Calculated properties

At the PET-OMat-S (machine-learned potential) level, Sc₂Cd₂C (No. 166) shows an elastic constant C44 of 12.57 GPa, a Poisson's ratio (Hill average) of 0.324, a longitudinal speed of sound in a polycrystal of 4.059 km/s, a transverse speed of sound in a polycrystal of 2.069 km/s and an elastic Debye temperature of 256.3 K. According to PET-OMAD-S (machine-learned potential), SnGe5S2Te4 (Cm) has a volume of 24.8 Å³/atom. According to BEEF-vdW, YCuSnSeS₂ (No. 9) has a volume of 23.3 Å³/atom. At the DD-r2SCANH level, NaK₂F₃ (No. 139) shows a calculated smallest direct gap of 12.07 eV. According to GGA-PBEsol, LaFe₂Al (No. 166) has a density of states within about 0.2 eV of the Fermi level of 0.858 states/eV per atom, a mean Fermi velocity of 2.607 10⁵ m/s, a spin polarisation near the Fermi level of -35.88 %, a shear modulus (Hill average) of 36.84 GPa, a Young's modulus (Hill average) of 97.04 GPa and an elastic constant C11 of 178.8 GPa. According to r2SCAN meta-GGA, Sc₂AlN₃ (No. 12) has a calculated band gap of 0.73 eV. According to MS-PBEl, Rh₂Al₂Sn (No. 164) has a density of states within about 0.2 eV of the Fermi level of 0.423 states/eV per atom. At the GGA-PBEsol level, MgCdZnS₃ (No. 160) (ε_[11-20] = -2%, uniaxial) shows a volume of 22.0 Å³/atom. At the AM05 level, magnesium niobate (No. 14) (remark: doubtful: it includes the strain energy of another functional's geometry) shows an energy relative to the Pbcn structure of 69.48 meV/atom. At the HSE06 hybrid DFT level, CsKH₂Cl₄ (No. 97) shows a lattice constant a of 7.245 Å, a lattice constant c of 8.650 Å, a density of 2.310 g/cm³ and a mean distance to the nearest neighbour of 2.040 Å. At the GGA-PBEsol level, Sc4In2CN (P-3m1) shows a density of 5.207 g/cm³, a mean distance to the nearest neighbour of 2.466 Å, a lattice constant a of 3.274 Å, a lattice constant c of 14.96 Å and a mean distance from the In site to its 12 nearest neighbours of 3.218 Å. At the GGA-PBEsol level, Rb₄H₄TeS₃ (No. 8) shows a lowest optical phonon at the zone centre (negative if imaginary) of 29.59 cm⁻¹, a mean electronic relative permittivity of 4.250 and a long-wavelength refractive index (mean over directions) of 2.062. Measurements on NaCl (Fm-3m) find a volume of 22.43 Å³/atom (diffraction). According to GGA-PBEsol, rocksalt table salt has a volume of 21.9 Å³/atom. According to HSE06 hybrid DFT, Rb₃K₃OSe₂ (No. 42) has a calculated smallest direct gap of 2.150 eV and a hole mass (harmonic mean over directions) of 0.830 m_e. At the DFT-LDA level, MgPt₂In (No. 63) shows a formation energy of -0.70 eV/atom. At the HSE06 hybrid DFT level, TiReSi (No. 189) shows a calculated band gap of 0.00 eV. According to GGA-PBEsol, K3Lu3Se2S4 (C2/m) has a hole mass (harmonic mean over directions) of 0.445 m_e, a shear modulus (Hill average) of 26.96 GPa, a Young's modulus (Hill average) of 67.29 GPa, a highest zone-centre vibration of the computed cell of 262.3 cm⁻¹, an energy of mixing from KLuSe2 and KLuS2 in the P-3m1 structure of 4.407 meV/atom and a Poisson's ratio (Hill average) of 0.248. According to BEEF-vdW, Ca2Pd2CoNiP4 (C222) has a density of states within about 0.4 eV of the Fermi level of 0.544 states/eV per atom, a spin polarisation near the Fermi level of -17.02 %, a largest spin moment on one atom of 1.002 μB and an energy of mixing from CaPdNiP2 and CaPdCoP2 in the I-4m2 structure of -0.356 meV/atom. According to PET-OMAD-S (machine-learned potential), InAl₂Sb₃ (No. 31) (remark: without LO-TO splitting) has a highest zone-center phonon frequency of 321 cm-1. According to r2SCAN meta-GGA, MoAl (No. 194) has a volume of 15.4 Å³/atom. According to rVV10, SnTi₂S₅Se (No. 8) has a formation energy of -1.04 eV/atom. At the HSE06 hybrid DFT level, Sc₅C (No. 166) (remark: without LO-TO splitting) shows a highest zone-center phonon frequency of 515 cm-1. At the r2SCAN meta-GGA level, BaAg2S2 (I4/mmm) shows a calculated smallest direct gap of 1.434 eV. According to r2SCAN+SOC, Ti₅WIn₂ (No. 139) has a formation energy of -0.18 eV/atom. At the MS2 level, In₅NP₃As (No. 44) (remark: doubtful: it includes the strain energy of another functional's geometry) shows a formation energy of -0.08 eV/atom. At the HSE06 hybrid DFT level, HfZr3N4Se2 (Cm) shows a formation energy of -1.78 eV/atom. In experiments on AgAlS2 (chalcopyrite, I-42d) at ambient pressure, the band gap is 3.13 eV. According to OFR2, chalcopyrite AgAlS2 (I-42d) (at 1.5 GPa) has a calculated band gap of 2.14 eV. According to GGA-PBEsol, Rb4HClBr2 (P2/m) (remark: without LO-TO splitting) has a highest zone-center phonon frequency of 450 cm-1. At the PET-OMat-S (machine-learned potential) level, PdNi (No. 221) (remark: without LO-TO splitting) shows a highest zone-center phonon frequency of 209 cm-1. At the GW (G₀W₀@r2SCAN) level, Ca₄N₂ClI (No. 187) (ε_[11-20] = -2%, uniaxial) shows a calculated smallest direct gap of 3.831 eV. At the PET-OMat-S (machine-learned potential) level, Cu₂Ga₂SeTe₃ (No. 5) (remark: without LO-TO splitting) shows a highest zone-center phonon frequency of 207 cm-1. At the r2SCAN meta-GGA level, ScCo₄Zn (No. 216) (+4.5% uniaxial deformation along [111], cell otherwise fixed) shows a mean distance to the nearest neighbour of 2.537 Å, a shortest distance from Zn to its first shell of neighbours of 2.804 Å and a longest distance from Zn to its first shell of neighbours of 3.009 Å.